Simulation summary

[DFT (LDA)] K2CdZrO4 (#82): frequency of the lowest Γ-point optical mode (negative values denote imaginary frequencies) = 91.41 cm^-1
[PBEsol+D3] CsRbLi4BiSb (#25), pressure: 8 GPa (remark: without LO-TO splitting): ω_max(Γ) = 479 cm^-1
[hybrid DFT (HSE06)] Zn3Ir (#139), constrained to the Zn3Al lattice: DOS within ~0.2 eV of EF = 0.334 states/eV per atom, average Fermi velocity = 7.976 10⁵ m/s
[DFT (r2SCAN)] ordered Ag2Te0.5Se2.5 (#87): single-crystal elastic constant C33 = 140.8 GPa, single-crystal elastic constant C44 = 17.47 GPa, VRH Poisson's ratio = 0.349, polycrystalline longitudinal sound velocity = 3.714 km/s, transverse sound velocity vt of the polycrystalline aggregate = 1.788 km/s, θD from elastic constants = 214.1 K
[r2SCAN+rVV10] Ta2RhNiCu2Al2 (#115), constrained to the Hf2RhNiCu2Al2 lattice: theoretical bandgap energy = 0.0 eV
[MS-PBEl] Y6Pt3Al2Ga (#5) (remark: doubtful: it includes the strain energy of another functional's geometry): energy of mixing ΔE_mix (reference states: Y2PtAl and Y2PtGa, both in space group Amm2) = -1.683 meV per atom
[DFT (r2SCAN)] CuO (P42/mmc), +2.4% uniaxial strain along [001]: resistivity ρ at 300 K = 35 micro-ohm cm
[SevenNet-0 (machine-learned potential)] Hg2Zn2TeS3 (#8): mean atomic volume = 26 Å^3/atom
[MACE-MPA-0 (machine-learned potential)] 15R-silicon carbide, biaxially strained by +0.8% in the (11-20) plane: E_strain = 2.156 meV per atom, mean biaxial stress (tension positive) = 4.044 GPa
[DFT (r2SCAN)] ordered Sn0.875Ge0.125 (#121): DOS within ~0.2 eV of EF = 0.482 states/eV per atom
[LAK] RhCuAl2 (#186): ΔEf = -0.5 eV per atom
[PET-OMAD-S (machine-learned potential)] Mg2TiGeO6 (#146): Voigt–Reuss–Hill shear modulus = 86.63 GPa, Hill-averaged Young's modulus = 222.3 GPa, highest zone-center phonon frequency of the computed cell = 689.6 cm^-1, energy of mixing ΔE_mix (reference states: MgTiO3 and MgGeO3, both in space group R-3) = 27.58 meV per atom, VRH Poisson's ratio = 0.283, polycrystalline longitudinal sound velocity = 8.068 km/s
[DFT (PBEsol)] Rb4BiAsSb4 (#42) (remark: doubtful: it relaxed to a cell whose proportions differ from the given one's by over 8%): ΔEf = -0.3 eV per atom
[DFT (PBEsol)] Y3SiC (#221), constrained to the Sc3SiC lattice (remark: without LO-TO splitting): ω_max(Γ) = 622 cm^-1
[PET-OMat-S (machine-learned potential)] Au2AgCuIn2 (#115): mean atomic volume = 22 Å^3/atom
[DFT (r2SCAN)] cristobalite-type boron arsenate (#82), biaxially strained by -2.4% in the (110) plane: mean atomic volume = 11 Å^3/atom [experiment: unstrained BAsO4 (I-4): volume = 11.26 Å³/atom (diffraction)]